crystal; symmetry; case; theory; remark; result; experiment
HgSc₄As₄Se; R3m; -; DFT-r2SCAN; -; mean electron effective mass 3.15 m_e; -
CuMg₂AlS₄; I4̄2m; -; DFT-PBEsol; -; "hole mass (harmonic mean over directions) 1.126 m_e; shear modulus (Hill average) 23.73 GPa; Young's modulus (Hill average) 64.07 GPa; elastic constant C11 88.18 GPa; elastic constant C12 61.64 GPa; elastic constant C13 61.10 GPa"; -
rhombohedral BaTiO₃; -; (0001)-plane biaxial strain: +1.6%; r2SCAN+rVV10; -; "energy relative to the unstrained cell 6.679 meV/atom; mean in-plane stress, positive in tension 4.994 GPa"; -
Zr₂CoIr₃In₂; C222; (010)-plane biaxial strain: +2%; DFT-r2SCAN; -; volume 17.0 Å³/atom; -
Sn2SiGe4C; Cm; -; PET-MAD-S 1.6 (machine-learned potential); -; "longitudinal speed of sound in a polycrystal 4.902 km/s; transverse speed of sound in a polycrystal 2.744 km/s; elastic Debye temperature 325.7 K"; -
ordered In₀.₅Ga₀.₅BN₂; I4̄2m; -; WC; -; mean electron effective mass 0.28 m_e; -
CdSbO2I; P21/m; -; DFT-PBEsol; -; lowest optical phonon at the zone centre (negative if imaginary) 44.04 cm⁻¹; -
ordered Ga₀.₂₅Al₀.₇₅N; R3m; -; PBEsol on HSE06 bands + SOC; -; "electron mobility at 300 K (mean over directions) 523.5 cm²/(V s); electron mobility at 300 K (in the basal plane) 521.3 cm²/(V s); electron mobility at 300 K (along c) 528.0 cm²/(V s); electron mobility at 300 K (in the strained plane, on average) 521.3 cm²/(V s); electron mobility at 300 K (normal to the strained plane) 528.0 cm²/(V s); hole mobility at 300 K (mean over directions) 29.57 cm²/(V s)"; Ga0.25Al0.75N (alloy, P63mc): electron mobility = 23.3 cm²/(V s) (film, 8.1e+18 carriers per cm³, n-type, Si-doped), electron mobility = 26 cm²/(V s) (film, 5.6e+18 carriers per cm³, n-type, Si-doped), electron mobility = 26 cm²/(V s) (film, doped, 5.6e+18 carriers per cm³, 295 K, Hall mobility, Hall effect)
Zr4CO3; P2/m; -; r2SCAN+SOC; -; density of states within about 0.2 eV of the Fermi level 0.325 states/eV per atom; -
LaSc₃N₄; P6̄m2; -; MS2; -; formation energy -1.60 eV/atom; -
full-Heusler HfPd₂Sn; -; -; DFT (LDA); -; "density of states within about 0.2 eV of the Fermi level 0.397 states/eV per atom; mean Fermi velocity 5.290 10⁵ m/s"; -
ordered Sr₀.₇₅Ca₀.₂₅O; Pm3̄m; uniaxial [001] strain of +1%; rigid-ion Morse (force field); -; "energy relative to the unstrained cell 0.853 meV/atom; uniaxial stress, positive in tension 1.654 GPa"; -
BeHgCd2S4; R3m; on the lattice of BeHgZn2S4; DFT-PBEsol; -; lowest optical phonon at the zone centre (negative if imaginary) -31.56 cm⁻¹; -
BeOsGe; I4mm; -; DFT-PBEsol; -; mean electron effective mass 0.47 m_e; -
V₂Ru; P4/mmm; -; DFT-HSE06; -; density of states within about 0.2 eV of the Fermi level 0.488 states/eV per atom; -
AlB₃N₃Sb; Cm; -; DFT-PBEsol; -; formation energy -0.43 eV/atom; -
HgP2; P63/mmc; -; vdW-DF; -; volume 24.5 Å³/atom; -
CsTaN₂; Fd3̄m; keeping the CsVN₂ lattice; TASK; -; calculated band gap 3.55 eV; -
ordered Sc₀.₂₅Ga₀.₂₅Al₀.₅N; Cmmm; (100)-plane biaxial strain: -1%; DFT-r2SCAN; -; "energy relative to the unstrained cell 3.669 meV/atom; mean in-plane stress, positive in tension -6.037 GPa"; -
Sb3Te2; R-3m; -; DFT (LDA); without LO-TO splitting; highest zone-center phonon frequency 153 cm-1; -
LaMo₂Ga₂C; P4/mmm; -; DFT (LDA); doubtful: it includes the strain energy of another functional's geometry; formation energy -0.37 eV/atom; -
Ca₄P₂HI; R3̄m; -; DFT-PBEsol; -; mean electron effective mass 0.58 m_e; -
L10 PdCu; -; -; WC; -; calculated band gap 0.00 eV; PdCu (Pm-3m): band gap = 0 eV (metallic, no gap)
FePtNi; I4mm; (110) biaxial strain, ε_∥ = +2.4%, ε_⊥ = 0; DFT-PBEsol; -; "density of states within about 0.2 eV of the Fermi level 0.805 states/eV per atom; mean Fermi velocity 4.053 10⁵ m/s; spin polarisation near the Fermi level -49.15 %; largest spin moment on one atom 2.883 μB; energy relative to the unstrained cell 20.71 meV/atom; mean in-plane stress, positive in tension 10.42 GPa"; -